Cu16Al16Si4O41 in P1, triclinic by r2SCAN+U+rVV10 (remark: the magnetic order is undecided) -> magnetic moment per atom 0.03 μB/atom
PrPdTl in P-62m by r2SCAN meta-GGA (remark: 4f moments left out) -> magnetic moment per atom 0.00 μB/atom
MnNi2Ga3 in P-3m1 by r2SCAN meta-GGA -> magnetic moment per atom 0.00 μB/atom
Ta5Zn in P21/m, monoclinic by r2SCAN meta-GGA -> magnetic moment per atom 0.00 μB/atom
TmPdAs in Pnma, orthorhombic by r2SCAN meta-GGA (remark: 4f moments left out) -> magnetic moment per atom 0.00 μB/atom
Ti15W17 in Fm-3m, cubic by r2SCAN meta-GGA -> magnetic moment per atom 0.10 μB/atom
Mn3Pd5CuPb in Pmm2, orthorhombic by r2SCAN meta-GGA -> magnetic moment per atom 0.00 μB/atom
NiNbF8 in P2/c by r2SCAN+rVV10 (remark: the magnetic order is undecided) -> magnetic moment per atom 0.10 μB/atom
KCa2Ni2Ru4Si2P4 in I4/mmm by r2SCAN meta-GGA -> magnetic moment per atom 0.00 μB/atom
Ti2CBi2 in R-3m, rhombohedral by vdW-DF-cx -> magnetic moment per atom 0.00 μB/atom
Cd2SeS in R-3m, rhombohedral by r2SCAN+rVV10 -> magnetic moment per atom 0.00 μB/atom
Ti2OsO6 in P-421m, tetragonal by r2SCAN meta-GGA -> magnetic moment per atom 0.00 μB/atom
CuNi40IrTe32 in Pm, monoclinic by r2SCAN meta-GGA (remark: the magnetic order is undecided) -> magnetic moment per atom 0.00 μB/atom
PbHf6O13 in P-1 by r2SCAN meta-GGA -> magnetic moment per atom 0.00 μB/atom
SrRh2B2 in Fddd by r2SCAN meta-GGA -> magnetic moment per atom 0.00 μB/atom
Ba35BeO36 in P3m1, trigonal by r2SCAN0 -> magnetic moment per atom 0.00 μB/atom
Sr24MoSi7O7N in P1, triclinic by r2SCAN+rVV10 -> magnetic moment per atom 0.07 μB/atom
SiC in P-6m2, hexagonal by r2SCAN meta-GGA -> magnetic moment per atom 0.00 μB/atom
inverse perovskite Ba3GeO in Pnma, orthorhombic by DFT (PBEsol) -> magnetic moment per atom 0.00 μB/atom
PrSi in I41/amd, tetragonal by revTPSS (remark: 4f moments left out) -> magnetic moment per atom 0.00 μB/atom; vs measured: PrSi (FeB-type orthorhombic, Pnma): saturation moment per atom = 1.44 μB (single crystal, 2 K, isothermal magnetisation)
I-Cu2WS4 by r2SCAN meta-GGA -> magnetic moment per atom 0.00 μB/atom
FeVO4 in Cmcm by r2SCAN+U -> magnetic moment per atom 0.00 μB/atom
Tl2SiF6 in P-3m1, trigonal by r2SCAN meta-GGA -> magnetic moment per atom 0.00 μB/atom
MnFeSn4 in P4/m, tetragonal by r2SCAN meta-GGA -> magnetic moment per atom 0.00 μB/atom